| compound | symmetry | system | expt. | functional | remark | B$_0$ [GPa] |
|---|---|---|---|---|---|---|
| Ag$_2$Li$_7$ | P-31m, no. 162 | - | - | r²SCAN | - | 25 |
| CoNi3 | I4/mmm | - | - | EAM (force field) | - | 180 |
| CuV$_3$ | Cmmm, no. 65 | - | - | GGA-PBEsol | - | 189 |
| AuCu$_2$Y$_3$ | P4/mmm, no. 123 | - | - | GGA-PBEsol | - | 83 |
| Sb$_2$Te$_3$ | Fdd2, no. 43 | - | Sb2Te3 (alpha, rhombohedral, R-3m): bulk modulus = 36.1 GPa (powder, equation of state from earlier experiments) | PET-OMat-S (machine-learned potential) | doubtful: it relaxed to a cell whose proportions differ from the given one's by over 8% | 16 |
| Ag$_3$Sr$_2$BaO$_6$ | C2/m, no. 12 | - | - | GGA-PBEsol | - | 102 |
| AuNb$_5$ | C2/m, no. 12 | - | - | PET-MAD-S 1.6 (machine-learned potential) | - | 150 |
| AgSrO$_2$ | Cmmm, no. 65 | - | - | MACE-MPA-0 (machine-learned potential) | - | 79 |
| Sr$_2$PI | R-3m, no. 166 | - | - | HSE | - | 30 |
| AuPtMo | Cmmm, no. 65 | on the lattice of MoPdPt | - | PET-OMat-S (machine-learned potential) | - | 266 |
| BaHg2 | Imma | - | - | GGA-PBEsol | - | 36 |
| SrVB4 | P6/mmm | - | - | MACE-MPA-0 (machine-learned potential) | - | 201 |
| BiIn$_2$S | R-3m, no. 166 | - | - | GGA-PBEsol | - | 55 |
| Ni$_2$Co$_5$Si$_2$Ge$_2$ | P3m1, no. 156 | - | - | MACE-MPA-0 (machine-learned potential) | - | 181 |
| PbBaO$_2$ | P4/mmm, no. 123 | on the lattice of BaCaO2 | - | HSE | - | 119 |
| WCo8 | I4/mmm | - | - | GGA-PBEsol | - | 257 |
| Cu$_3$V | Pm-3m, no. 221 | - | - | PET-OMat-S (machine-learned potential) | - | 113 |
| Ga$_2$Au$_2$Ni$_3$ | R-3m, no. 166 | - | - | PET-OMat-S (machine-learned potential) | - | 120 |
| Ga$_3$Ti | Pm-3m, no. 221 | on the lattice of TiAl3 | - | r²SCAN | - | 104 |
| Zn$_4$S$_3$Se | P-4m2, no. 115 | - | - | r²SCAN | - | 76 |
| Co6CuAu | P2/m | - | - | EAM (force field) | - | 162 |
| Cd$_2$BO$_3$F | R-3c, no. 167 | - | - | r²SCAN | - | 69 |
| TiS$_2$ | Pa-3, no. 205 | - | TiS2 (P-3m1): bulk modulus = 45.9 GPa (by x-ray diffraction under pressure) | rev-vdW-DF2 | - | 108 |
| Bi3AlO | Pm-3m | - | - | r²SCAN | - | 68 |
| Mo$_2$W$_2$Nb$_3$ | R-3m, no. 166 | - | - | PET-OMat-S (machine-learned potential) | - | 229 |
| GeTe$_2$ | Pa-3, no. 205 | on the lattice of PbTe2 | - | r²SCAN | - | 12 |
| BiAuCa | P4/nmm, no. 129 | - | - | GGA-PBEsol | - | 42 |
| Zn$_2$Be$_2$S$_3$Se | P3m1, no. 156 | - | - | PET-MAD-S 1.6 (machine-learned potential) | - | 78 |
| Cd$_2$SeTe | R3m, no. 160 | - | - | PET-OMat-S (machine-learned potential) | - | 39 |
| MoWNbSe$_6$ | P3m1, no. 156 | - | - | GFN1-xTB (tight binding) | doubtful: it relaxed to a cell whose proportions differ from the given one's by over 8% | 55 |
| SnPbMgSe$_3$ | P3m1, no. 156 | - | - | MACE-MPA-0 (machine-learned potential) | - | 50 |
| Cd$_3$PCl$_3$ | Pm, no. 6 | on the lattice of Cd3AsCl3 | - | GGA-PBEsol | - | 17 |